DFT results

As measured, TiTe2 (P-3m1) has a band gap of 0 eV (metallic, no gap). With rev-vdW-DF2, we obtain for 1T-TiTe2 (space group P-3m1) a theoretical band gap of 0.00 eV.
With r2SCAN meta-GGA, we obtain for the (10-1) face of BaV3O8 (space group P2_1/m) an ionization potential of 5.79 eV.
Measurements on Cs3Sb2I9 (P-3m1) find a band gap of 2.05 eV (layered perovskite). With HSEsol, we obtain for 2D layered perovskite cesium antimony iodide a theoretical band gap of 1.82 eV.
Calculations on Mo3Mn2C (space group P21) with r2SCAN meta-GGA yield a theoretical band gap of 0.00 eV.
Calculations on Pd9Te (space group Cmmm) (double counting: fixed, bands: pbesol, kelvin: 600) with PBEsol+DMFT at 600 K with a fixed double counting yield a magnetic ions' share of the states at the poorer edge of the gap by DMFT, taken as 0 if there is no gap or a wide band sets it of 0.00 %.
Calculations on FeAl2VO6 (space group R3) (start: HSE06) with G0W0 from HSE06 yield a band gap by G0W0 from HSE06 of 2.73 eV, a least direct gap within one spin by G0W0 from HSE06 of 2.80 eV, a splitting of the conduction edge between the spins by G0W0 from HSE06 of 1.89 eV and a splitting of the valence edge between the spins by G0W0 from HSE06 of 1.79 eV.
Calculations on SrRu2O4 (space group I41/amd) with r2SCAN meta-GGA yield a theoretical band gap of 0.41 eV.
With r2SCAN meta-GGA, we obtain for ZrSi6 (space group Cmcm) a density of 3.18 g/cm³, an energy above competing phases of 151 meV/atom, a cohesive energy of 4.94 eV/atom and a states at Fermi level of 0.27 per eV per atom.